DFT results

At the Boltzmann transport with scattering in proportion to the density of states (r2SCAN's bands fitted to HSE06's, with spin-orbit coupling) level, Sb2TeSe2 (space group R3m, no. 160) (temperature: 600, bands: hse06, doping: 19) shows a thermoelectric power for 10¹⁹ electrons/cm³ at 600 K in the DOS scattering model of -138 μV K⁻¹ and a S (p = 10¹⁹ cm⁻³, T = 600 K, 1/τ ∝ DOS) of 169 μV K⁻¹. According to r2SCAN+rVV10, La4O (space group Pm-3m, no. 221) has a max. atomic moment of 0.08 Bohr magnetons, a magnetization of 0.03 T and a Fermi-level spin polarization magnitude of 7 %. According to r2SCAN with independent particles and HSE06's gap, where absorption reaches 1 per μm, cubic barium zirconate (gap: HSE06, wavelength: 589, thickness: 500) (remark: by direct transitions alone, 0.31 eV above the indirect gap) has an absorption onset (α = 1 μm⁻¹) of 5.00 eV. According to r2SCAN, for the best-conducting or the mean polarisation, AlTiCu2 (space group Fm-3m, no. 225) (remark: above a zero of ε1 at 0.92 eV that is too damped to count) has an energy of the lowest-lying plasmon mode for the most conducting or the mean polarization of 15.44 eV. At the r2SCAN level, Ni4Co5 (space group I4/mmm, no. 139) shows a max. atomic moment of 1.98 Bohr magnetons, a magnetization of 1.45 T, a Fermi-level spin polarization magnitude of 70 % and an energy by which FM order is favored over the best competing order of 107 meV per magnetic atom. According to r2SCAN, Pd2Zn (space group I4/mmm) has a ΔHf of -0.46 eV atom⁻¹. At the Boltzmann equation in r2SCAN level, In2CuAsS2 (space group I-4m2, no. 119) shows a fraction of the phonon thermal conductivity carried by interband tunneling at room temperature (r2SCAN BTE) of 1.47 % and a mean fractional phonon linewidth ⟨Γ/ω⟩ at room temperature from r²SCAN of 2.4 %. At the r2SCAN level, ScNiSi (space group Pnma) shows a clean-limit λL (r2SCAN, SOC-corrected where applicable) of 67 nm, a r2SCAN superconducting coherence length in the clean limit, including any spin-orbit correction of 3011 nm, a r2SCAN λ⟨ω²⟩ with spin-orbit correction where applied of 202 meV² and an electron-phonon-coupling-weighted log-average phonon energy of 20.1 meV. At the r2SCAN level, In3Sc7 (space group Immm, no. 71) shows a ΔHf of -0.42 eV atom⁻¹. At the isotropic Eliashberg theory in r2SCAN level, indium(I) sulfide (In2S) (space group R-3m, no. 166) shows a r2SCAN superconducting transition temperature from isotropic Eliashberg theory including any spin-orbit correction of 5.3 K. At the Boltzmann equation in r2SCAN, with Pb's mass set to 118.7 level, Mg2PbSiP4 (space group I-4) (temperature: 300, mass of: Pb, mass: 118.7) shows a κl,avg (300 K, BTE, r2SCAN, mass of one element modified) of 13.87 W/(m K), a maximum directional κL at room temperature from the r2SCAN phonon Boltzmann transport equation with one element's mass modified of 14.10 W/(m K), a lowest directional κL at room temperature (r2SCAN, phonon BTE, mass of one element altered) of 13.40 W/(m K), a r2SCAN-BTE phonon thermal conductivity anisotropy factor (highest/lowest direction) at room temperature after changing the atomic mass of one element of 1.05, a direction-averaged κL at room temperature without isotope scattering (r2SCAN phonon BTE, modified atomic mass for one element) of 14.05 W/(m K) and a r²SCAN BTE mode-averaged phonon linewidth normalized by frequency at room temperature with mass substitution on one element of 0.68 %. According to rev-vdW-DF2, beta-beryllium nitride has a ρ_calc of 2.67 g/cm^3 and a ΔE vs. competing phases of 30 meV atom⁻¹. In the lab, it shows a density of 2.71 g/cm³ (β, hexagonal, theoretical (X-ray) density). According to r2SCAN+rVV10, ordered CuTe0.25S0.75 (space group Pmn2_1, no. 31) has a magnetic moment per atom of 0.00 μ_B/atom. At the r2SCAN level, wurtzite-stannite MgCu2SiS4 shows a r2SCAN-calculated ε_inf of 6.02. At the r2SCAN+U, with HSE06's ε∞ level, sodium ozonide (NaO3) (space group Imm2, no. 44) shows a static relative permittivity of 4.4. According to r2SCAN with independent particles and HSE06's gap, at long wavelengths, Sn2Ca3O7 (space group Cmc2_1, no. 36) has a static birefringence Δn (IPA) of 0.006 and a zero-frequency IPA refractive index n(0) of 1.87. According to r2SCAN, for the best-conducting or the mean polarisation, Nb2InB (space group P63/mmc) (wavelength: 633, thickness: 10) (remark: above a zero of ε1 at 0.39 eV that is too damped to count) has an energy of the lowest-lying plasmon mode for the most conducting or the mean polarization of 18.47 eV. According to Boltzmann equation in the hybrid HSE06, Zn2SnGeN4 (space group Pmn21) has a ratio of coherences' conductivity κC to total lattice thermal conductivity at room temperature (Boltzmann equation, HSE06) of 0.40 %, a lattice thermal conductivity anisotropy ratio κ_max/κ_min at room temperature (BTE, HSE06) of 1.19, a lowest principal lattice thermal conductivity (LTC) at room temperature from an HSE06 phonon BTE calculation of 41.26 W/(m K), an average phonon linewidth as a percentage of frequency at room temperature from a BTE calculation at the HSE06 level of 0.58 % and an average lattice thermal conductivity at room temperature (HSE06) of 46.5 W/(m K). At the HSE06 level, Bi2Mn2Ba (space group P-3m1, no. 164) shows a computed bandgap energy of 0.81 eV. According to HSE06, Pb2IClF2 (space group P4mm, no. 99) has a computed Eg^dir of 3.53 eV. At the r2SCAN, from the Fermi surface level, GaSr2 (space group C2/m, no. 12) shows an average unscreened plasma frequency of 2.10 eV. At the r2SCAN level, monazite-type bismuth phosphate shows a V/N of 12.4 Å3/atom. In the lab, BiPO4 (P21/m) shows a volume of 13.44 Å³/atom (diffraction). At the r2SCAN+rVV10 level, ScTe2 (space group Immm, no. 71) shows a shear modulus of 29 GPa and a Young modulus of 74 GPa. According to Ziman's formula (on r2SCAN's electron-phonon coupling, with PBEsol's spin-orbit correction), Hf3SiC (space group Cmcm) has a temperature coefficient of the phonon-limited resistivity at room temperature (r2SCAN, with any spin-orbit correction) of 0.391 % per K.